Calculated properties

Compound; Space group; Case; Method; Remark; Result; experiment
CuZnHgBSe4; I-4; +1% uniaxial strain along [100]; hybrid DFT (HSE06); -; "c lattice constant 10.51 Å; D_calc 6.442 g cm⁻³; nearest-neighbor distance averaged over all atoms 2.245 Å; smallest first-neighbour distance of selenium 2.074 Å; longest Se–X distance (X = first-shell neighbor) 2.074 Å"; -
ordered Cd0.5Zn0.5Se0.5Te0.5; R3m; -; DFT (PBEsol); doubtful; c lattice constant 21.32 Å; -
Sc2Co3Si; P6_3/mmc; -; DFT (r2SCAN); doubtful: two programs disagree under PBEsol; c lattice constant 7.418 Å; a = 4.945, c = 7.91 Å (diffraction)
NaInHfF6; P312; +2% biaxial strain in the (10-10) plane; hybrid DFT (HSE06); -; "c lattice constant 5.854 Å; D_calc 4.059 g cm⁻³; nearest-neighbor distance averaged over all atoms 2.124 Å; smallest first-neighbour distance of indium 2.820 Å; longest In–X distance (X = first-shell neighbor) 2.910 Å; strain along the (10-10) plane normal -1.818 %"; -